Computed values

We ran r2SCAN meta-GGA on BiAlCdTe (R3m) and found that its average volume per atom is 33.5 Å3/atom.
We ran MS2 on BeCdSnSiP4 (I-4) and found that its average volume per atom is 20.6 Å3/atom.
We ran DFT (PBEsol) on Mo3W2V3 (Immm) and found that its average volume per atom is 14.5 Å3/atom.
When Co6Nb2Ta5 (R-3m) is calculated with r2SCAN meta-GGA, the average volume per atom is 14.1 Å3/atom.
When La2Zn3Al6 (P-62m) is calculated with r2SCAN meta-GGA, the average volume per atom is 20.2 Å3/atom.
We ran HSE06 hybrid DFT on BaCaCuN (Cmcm) and found that its average volume per atom is 23.8 Å3/atom.
We ran PET-OMAD-S (machine-learned potential) on In3YMg2 (Cmmm) and found that its average volume per atom is 23.0 Å3/atom.
We ran Stillinger-Weber (force field) on HgCd2SeTe2 (Cmc2_1) and found that its average volume per atom is 31.8 Å3/atom.
When Ta2SrBa3O9 (P-3m1) is calculated with r2SCAN+rVV10, the average volume per atom is 15.4 Å3/atom. In the lab, Ta2SrBa3O9 (P63/mmc) shows a volume of 16.34 Å³/atom (diffraction).
When AlGa3P2Sb2 (Cm) is calculated with DFT (PBEsol), the average volume per atom is 24.4 Å3/atom.
When ordered Zr2Se0.75S0.25 (Imm2) is calculated with DFT (PBEsol), the average volume per atom is 20.8 Å3/atom.
When Sn6Ru4Sc (I-42m) is calculated with r2SCAN+D3(BJ), the average volume per atom is 20.4 Å3/atom.
When LiAlS2 (lithium aluminum disulfide) (I-42d) is calculated with DFT (PBEsol), the average volume per atom is 19.7 Å3/atom.
When Cu3FeZr4 (P4/mmm) is calculated with EAM (force field), the average volume per atom is 16.1 Å3/atom.
We ran rVV10 on SiS (silicon(II) sulfide) (Cmc2_1) and found that its average volume per atom is 22.3 Å3/atom.
We ran SevenNet-0 (machine-learned potential) on CdTe (cadmium(II) telluride) (Pnma) and found that its average volume per atom is 36.8 Å3/atom. In the lab, CdTe (F-43m) shows a volume of 34.01 Å³/atom (diffraction).
We ran r2SCAN meta-GGA on KPF6 (R-3) and found that its average volume per atom is 13.0 Å3/atom. In experiments on KPF6 (Pa-3), the volume is 14.32 Å³/atom (diffraction).
We ran PET-OMat-S (machine-learned potential) on Ba5P4 (Cmce) and found that its average volume per atom is 33.3 Å3/atom. Measurements on Ba5P4 (Pnma) find a volume of 32.10 Å³/atom (diffraction).
We ran r2SCAN meta-GGA on GaCrMn (Fmm2) and found that its average volume per atom is 11.8 Å3/atom.
We ran PET-OMat-S (machine-learned potential) on WNb2Si2 (P4/mbm) and found that its average volume per atom is 15.5 Å3/atom.
When Ti5MoZn4 (P4/mmm) is calculated with SevenNet-l3i5 (machine-learned potential), the average volume per atom is 15.7 Å3/atom.
We ran DFT (PBEsol) on Al6AsP5 (Cm) and found that its average volume per atom is 20.9 Å3/atom.
We ran r2SCAN+SOC on Al2Sc6N (Fm-3m) and found that its average volume per atom is 19.4 Å3/atom.
We ran r2SCAN meta-GGA on NbNi3 (P63/mmc) and found that its average volume per atom is 12.0 Å3/atom. In experiments on NbNi3 (Pmmn), the volume is 12.44 Å³/atom (diffraction).